First-principles data

According to SevenNet-0 (machine-learned potential), tetragonal BiAg2LaO2Se2 (P4mm, No. 99) has an E_f of -1.33 eV/atom.

According to PBEsol, hexagonal YKO2 (P63/mmc, No. 194) has an E_f of -2.85 eV/atom.

According to PET-OMat-S (machine-learned potential), trigonal InNi2AgSb (P3m1, No. 156) has an E_f of -0.10 eV/atom.

According to r2SCAN-L, CoNiGeSi3 (R3m) has an E_f of -0.25 eV/atom.

At the MS-PBEl level, tetragonal CuSc2Hf (P4/mmm, No. 123) shows an E_f of -0.10 eV/atom.

At the HSE06 level, orthorhombic NiVSi (Pnma, No. 62) shows an E_f of -0.63 eV/atom.

According to PBEsol, CoAl4Ni2Cu (P4mm) has an E_f of -0.55 eV/atom.

At the MS-PBEl level, orthorhombic Sn2Hg2Se3Te (Amm2, No. 38) (remark: doubtful: it includes the strain energy of another functional's geometry) shows an E_f of -0.12 eV/atom.

According to LDA, tetragonal CoFeSc4 (P4/mmm, No. 123) (remark: doubtful: it includes the strain energy of another functional's geometry) has an E_f of -0.21 eV/atom.

At the mBEEF level, tetragonal CoRh2ScB (P4/mmm, No. 123) (remark: doubtful: it includes the strain energy of another functional's geometry) shows an E_f of -0.70 eV/atom.

At the LDA level, trigonal PtHf3S7Se (P3m1, No. 156) shows an E_f of -1.36 eV/atom.

At the r2SCAN+D3(BJ)-ATM level, rhombohedral Ir3Sc4 (R-3m, No. 166) (remark: doubtful: it includes the strain energy of another functional's geometry) shows an E_f of -1.02 eV/atom.

According to PET-OMAD-S (machine-learned potential), Cs2Hg2Te3 (C2/m) (remark: doubtful: it relaxed to a cell whose proportions differ from the given one's by over 8%) has an E_f of -0.57 eV/atom.

According to rev-vdW-DF2, Pd2Ge3 (P63/mmc) has an E_f of -0.25 eV/atom.

According to r2SCAN, Rh5Cu4 (I4/mmm) has an E_f of 0.10 eV/atom.

At the MACE-MPA-0 (machine-learned potential) level, tetragonal CrTa2 (I4/mmm, No. 139) shows an E_f of -0.02 eV/atom.

According to rVV10, In2Te3 (P3m1) has an E_f of -0.07 eV/atom. In the lab, In2Te3 (F-43m) shows a formation enthalpy of -47.4 kcal/mol (298 K, combustion calorimetry).

At the RPA@r2SCAN level, cubic BiHgBaK (F-43m, No. 216) shows an E_f of -0.72 eV/atom.

At the OFR2 level, hexagonal BiTe (P63/mmc, No. 194) shows an E_f of 0.13 eV/atom. Experiment gives BiTe (P-3m1) a formation enthalpy of -34 kJ/mol, or -0.1762 eV/atom (298 K, EMF of concentration cells).

According to r2SCAN, tetragonal Pb2Pt5Sc (I4/mmm, No. 139) has an E_f of -0.63 eV/atom.

According to HSE06, cubic PbCu7 (Fm-3m, No. 225) (remark: doubtful: it includes the strain energy of another functional's geometry) has an E_f of 0.12 eV/atom.

At the rSCAN level, rhombohedral MgAg2C2O6 (R-3, No. 148) shows an E_f of -1.49 eV/atom.

According to SevenNet-0 (machine-learned potential), cubic AgBC4As4 (P-43m, No. 215) has an E_f of 1.31 eV/atom.

According to r2SCAN, monoclinic Ni2Co5 (C2/m, No. 12) (remark: doubtful: it includes the strain energy of another functional's geometry) has an E_f of -0.01 eV/atom.

At the LDA level, orthorhombic Hg2PbS2Se (Cmc21, No. 36) (remark: doubtful: it includes the strain energy of another functional's geometry) shows an E_f of -0.32 eV/atom.

According to r2SCAN, orthorhombic Hg4CdS2Se3 (Imm2, No. 44) has an E_f of -0.35 eV/atom.

At the SCAN level, Hf2FeCo (P4/mmm) (remark: doubtful: it includes the strain energy of another functional's geometry) shows an E_f of -0.39 eV/atom.

According to PBEsol, tetragonal Ti5VTa4 (P4/mmm, No. 123) has an E_f of 0.11 eV/atom.

At the r2SCAN level, triclinic C14H14N4S6 (P-1, No. 2) (remark: doubtful: it includes the strain energy of another functional's geometry) shows an E_f of -0.03 eV/atom.

According to r2SCAN, trigonal Ga3In3P2As4 (P3m1, No. 156) has an E_f of -0.39 eV/atom.

At the r2SCAN+D3(BJ) level, trigonal Ge5SSe5Te4 (P3m1, No. 156) shows an E_f of -0.05 eV/atom.

At the BEEF-vdW level, trigonal SiBi4Se7 (P-3m1, No. 164) shows an E_f of -0.29 eV/atom.